DFT-PBEsol predicts that NbWMo4 (space group No. 35) has a computed Eg of 0.00 eV.
PET-OMat-S (machine-learned potential) gives Sn substituting for Pt in L10 CoPt (space group P4/mmm) (1 in 16) a substitutional energy of 0.26 eV.
PET-OMat-S (machine-learned potential) gives the V_P^{0} defect in CsZn4P2As (space group No. 123) (pure-element reservoirs, 32-atom supercell) an E_form of 1.83 eV.
DFT-PBEsol gives Sn3SiSe5O3 (space group No. 5) a volume of 23.3 Å³ per atom.
rev-vdW-DF2 gives Ga substituting for In in MgPd3In3 (space group R-3m) (1 in 12) a density of states within about 0.4 eV of the Fermi energy of 0.402 states/eV per atom.
evGW0@PBEsol predicts that ilmenite-type CaSnO3 has a computed widest gap in the density of states around EF of 5.080 eV and a computed HOMO-LUMO energy gap ΔEHL of 5.080 eV. Measurements on it find a band gap of 4.4 eV (powder, optical absorption).
DFT-r2SCAN gives ZrSc3Co8Al4 (space group No. 221) a volume of 13.4 Å³ per atom.
SevenNet-l3i5 (machine-learned potential) gives ordered Ti2Mo0.5W0.5SeTe5 (space group No. 8) (remark: doubtful: it includes the strain energy of another functional's geometry) an E_form of -0.56 eV atom⁻¹.
HSEsol predicts that MnFeCo20Ni2 (space group No. 38) (remark: doubtful: the result may owe much to the strain of another method's geometry) has a net spin moment of 1.84 μB per atom.
DFT-PBEsol gives Ta2NbMoB4 (space group Amm2) a density of states within about 0.4 eV of the Fermi energy of 0.317 states/eV per atom.
DFT-r2SCAN gives a 2D sheet of V3CrSe8 (space group No. 166) (number of layers: 2) an electron work function of 5.57 eV.
DFT-PBEsol predicts that Pu2O3 (space group No. 164) (remark: doubtful) has a density of states within about 0.2 eV of the Fermi energy of 1.914 states/eV per atom and a spin polarization near EF of 100 %.
DFT-HSE06 gives the (100) K3H2F surface (space group No. 71) (5.8 Å thick film) a CBM depth below vacuum of 0.69 eV.
MACE-MPA-0 (machine-learned potential) predicts that Ni2Sn (space group No. 194) has an incompressibility of 151 GPa.
DFT-PBEsol predicts that Hf3NbTi2C6 (space group No. 12) has a density of states within about 0.4 eV of the Fermi energy of 0.208 states/eV per atom.
DFT-PBEsol predicts that KZnAsO4 (space group No. 5) has a volume of 17.1 Å³ per atom.
DFT-HSE06 gives a slab model of the (100) surface of FeCo2Pt (t ≈ 7 Å, outermost Fe atoms replaced with Ru) a computed Eg of 0.00 eV.
DFT-r2SCAN predicts that the (010) Ca2AlBiO6 surface (space group No. 14) (5.6 Å thick film) has a CBM depth below vacuum of 4.01 eV.
DFT-HSE06 predicts that the Pt_Pd defect in Sc4Ru3Pd (space group No. 123) (1/4 substitution) has a substitutional energy of -0.77 eV.
HSE03 gives the (0001) NbNi3 surface (space group No. 194) (8.5 Å thick film) (remark: doubtful: it includes the strain energy of another functional's geometry) a γ_surf of 2.25 J/m².
DFT-HSE06 gives AgCuGa2Se4 (space group No. 82) an incompressibility of 60 GPa.
LAK gives a 2D sheet of CrOCl a maximum atom-resolved spin moment of 2.911 μ_B.
DFT-r2SCAN gives the W_i^{0} defect in NbWIrO9 (space group No. 143) (36-atom supercell) a greatest distance moved by any host atom of 0.950 angstrom.
OFR2 predicts that the V_Ir^{0} defect (next to 6 La and 3 Sb) in LaIrSb (space group No. 157) (27-atom supercell) has a density of states within about 0.4 eV of the Fermi energy of 0.496 states/eV per atom.